DFT results

We ran DFT (PBEsol) on the (132) surface of Ag3TeSe2 (space group Imm2) and found that its specific surface energy is 0.19 J m⁻². We ran DFT (r2SCAN) on YAgS<sub>2</sub> (space group P3m1) and found that its ΔE<sub>f</sub> is -1.56 eV atom⁻¹. We ran r²SCANh on LiMg<sub>4</sub>ReC<sub>4</sub> (space group Pmmn) and found that its calculated bandgap energy is 1.61 eV. When Ba<sub>2</sub>Pd (space group P4<sub>2</sub>/mnm) is calculated with DFT (r2SCAN), the theoretical density is 4.69 g cm⁻³, the formation energy with respect to competing phases is -20 meV/atom, the cohesion energy is 3.18 eV atom⁻¹ and the electronic density of states at the Fermi level N(E<sub>F</sub>) is 0.33 per eV per atom. We ran HSEsol on Al2SnO5 (space group Cm) and found that its calculated bandgap energy is 4.93 eV. When Sr<sub>4</sub>La<sub>4</sub>Al<sub>6</sub>WSiO<sub>24</sub> (space group Cmmm) is calculated with hybrid DFT (HSE06), the HSE06 maximum zone-center phonon frequency without the non-analytical term correction is 930 1/cm. We ran phonons alone in r²SCAN, at 300 K on InNbS<sub>2</sub> (space group P-6m2) and found that its r2SCAN electron mean free path at 300 K is 5.4 nm. We ran DFT (r2SCAN) on B2 VRu and found that its atomic volume is 13.4 Å³/atom. Measurements on it find a volume of 13.50 Å³/atom (diffraction). When La<sub>4</sub>Ni<sub>2</sub>O<sub>9</sub> (space group P2/c) is calculated with r²SCAN+U, the bulk modulus B is 159 GPa. When ZrW<sub>2</sub>O<sub>8</sub> (zirconium tungstate) (space group C2/c) (temperature: 300) is calculated with r²SCAN+rVV10, the κ<sub>L</sub>,c(300 K) from DFT (r2SCAN) + phonon BTE is 10.24 W/mK. As measured, ZrW2O8 (P213) has a thermal conductivity of 0.8 W/(m K) (298 K). When α-GeSe (space group Pnma) is calculated with HSE06+D3, the net magnetization is 0.00 Bohr magnetons per atom. We ran DFT (r2SCAN) on CaSiTeO<sub>6</sub> (space group P312) (temperature: 300) and found that its κ<sub>L</sub>,c(300 K) from DFT (r2SCAN) + phonon BTE is 6.06 W/mK.